Simulation summary

Crystal, Symmetry, Case, Functional, Remark, Result, measured
monoclinic Na₂BiFeO₄, P2/m, -, DFT (PBEsol), -, cell volume per atom 12.7 Å^3/atom, -
rhombohedral CsOsF₆ (cesium hexafluoroosmate(V)), R3̄m, -, OFR2, doubtful, reciprocal of the direction-averaged inverse hole effective mass 9.074 m_e, -
trigonal Hg₃Zn₃SeTe₅, P3m1, -, PET-MAD-S 1.6 (machine-learned potential), -, bulk elastic modulus 44 GPa, -
orthorhombic Rh₂₁PdPt₂, Immm, -, DFT (PBEsol), -, DOS within ~0.4 eV of EF 1.446 states/eV per atom, -
monoclinic Pd₆Au₅Cd, P2/m, -, rev-vdW-DF2, "doubtful: the average over energy may be far from the value at the Fermi level itself, and can even change the other way", DOS within ~0.4 eV of EF 0.720 states/eV per atom, -
RuGa2, Fddd, +0.5% biaxial strain in the (001) plane, SevenNet-l3i5 (machine-learned potential), -, strain energy per atom 0.547 meV atom⁻¹; mean in-plane stress σ∥ (positive = tensile) 1.195 GPa, -
SrCdO2, P4/mmm, -, DFT (PBEsol), -, calculated Eg 0.00 eV, -
wolframite-type NiMoO4, P2/c, -, PET-OMat-S (machine-learned potential), -, cell volume per atom 10.9 Å^3/atom, -
hexagonal Fe₂Pt₇, P6̄2m, -, DFT (PBEsol), -, formation energy per atom -0.09 eV per atom, -
tetragonal CHN, I4mm, -, DFT (LDA), without LO-TO splitting, maximum zone-center phonon frequency (no LO-TO splitting) 2920 cm⁻¹, -
monoclinic C₂H₃N (acetonitrile), P2₁/c, pressure: 3 GPa, rVV10, without LO-TO splitting, maximum zone-center phonon frequency (no LO-TO splitting) 3065 cm⁻¹, "C2H3N (P21/c) at ambient pressure: highest zone-centre phonon 3000 cm⁻¹ (81 K, infrared transmission)"
trigonal Ti₄W₅, P3̄m1, "(101̄0) plane strained biaxially by +2%, remaining dimensions unchanged", hybrid DFT (HSE06), -, calculated Eg 0.00 eV, -
monoclinic BaRuN₃, C2/m, -, DFT (r2SCAN), doubtful, formation energy per atom -0.35 eV per atom, -
tetragonal K₂HgSiTe₄, P4₂/mcm, "P4̄2m-ordered, unlike-pair fraction 0%", r2SCAN+rVV10, doubtful: it includes the strain energy of another functional's geometry, energy relative to the I4̄2m ordering 67.97 meV atom⁻¹, -
Bi4As2O3, P-3m1, -, DFT (LDA), -, calculated Eg 0.00 eV, -
rhombohedral La₂Te₂S, R3̄m, "biaxial ε∥ = +3%, (0001) plane", HSE06+D3, -, me* 0.66 m_e, -
ordered inverse spinel zinc orthotitanate, -, "biaxial ε∥ = -0.75%, (001) plane", PET-OMat-S (machine-learned potential), -, strain energy per atom 0.723 meV atom⁻¹; mean in-plane stress σ∥ (positive = tensile) -1.397 GPa, -
anosovite-type tantalum(V) nitride, -, -, PBE0, -, "calculated direct gap Eg,dir 3.093 eV", -
trigonal MgZn₅Se₂Te₄, P3m1, "ε_[11̄00] = +1.5%, uniaxial", DFT (PBEsol), -, cell volume per atom 27.1 Å^3/atom, -
hexagonal Mg₂Ga, P6̄2c, pressure: 8 GPa, DFT (PBEsol), doubtful, unit-cell edge length a 7.477 Å; cell parameter along the c axis 6.425 Å; shortest Ga–X distance (X in the first shell) 2.651 Å, "Mg2Ga (hexagonal, P-62c) at ambient pressure: a = 7.794, c = 6.893 Å"
orthorhombic FePt (iron platinum), Pmma, -, DFT (PBEsol), -, DOS within ~0.4 eV of EF 0.832 states/eV per atom; maximum atom-resolved spin moment 2.785 μ_B, "FePt (CuAuI type, P4/mmm): ordered moment 2.8 μB (for Fe, 300 K, atomically ordered)"
triclinic Sc₄AsTeSe₃, P1, P1 site ordering, PET-OMAD-S (machine-learned potential), -, formation energy per atom -1.51 eV per atom, -
VNbMoMn, P42/mmc, -, SevenNet-l3i5 (machine-learned potential), -, shear modulus (VRH average) 39.02 GPa; E_Hill 109.8 GPa; second-order elastic constant C11 241.3 GPa; second-order elastic constant C12 164.8 GPa; second-order elastic constant C13 172.1 GPa; second-order elastic constant C33 260.2 GPa, -
cubic Li₃Ge, Fm3̄m, -, RPA@PBEsol, doubtful: it includes the strain energy of another functional's geometry, formation energy per atom -0.33 eV per atom, -
orthorhombic Cs₃RbIr₂Cl₂Br₁₀, Pmm2, pressure: 8 GPa, DFT (r2SCAN), -, unit-cell edge length a 6.845 Å; unit cell dimension b 6.859 Å; cell parameter along the c axis 9.794 Å; ρ 6.279 g/cc; average nearest-neighbor distance 2.639 Å; shortest Cs–X distance (X in the first shell) 3.422 Å, -
orthorhombic RhCo₂Ni, Pmm2, -, DFT (r2SCAN), doubtful: it includes the strain energy of another functional's geometry, formation energy per atom 0.00 eV per atom, -
tetragonal K₂CaH₄, I4/mmm, -, DFT (LDA), -, "calculated direct gap Eg,dir 3.131 eV", -
CeAl, Cmcm, -, DFT (PBEsol), doubtful, DOS within ~0.2 eV of EF 2.390 states/eV per atom, -
trigonal GaBN₂, P3m1, "biaxial ε∥ = -1%, (0001) plane", DFT (PBEsol), -, cell volume per atom 8.4 Å^3/atom, -
trigonal Pr₂GeBr₂, P3̄m1, -, r2SCAN+D3(BJ), -, cell volume per atom 32.2 Å^3/atom, -
tetragonal YbCoIn₅, P4/mmm, -, DFT (PBEsol), -, cell volume per atom 21.4 Å^3/atom, volume 22.07 Å³/atom (diffraction)
monoclinic Ga₂SeSTe, Cc, [010]–[001] shear strain: +1.5%, DFT (PBEsol), -, reciprocal of the direction-averaged inverse hole effective mass 0.438 m_e; median optical excitation energy 4.692 eV; strain energy per atom 0.369 meV atom⁻¹; τ 0.301 GPa, -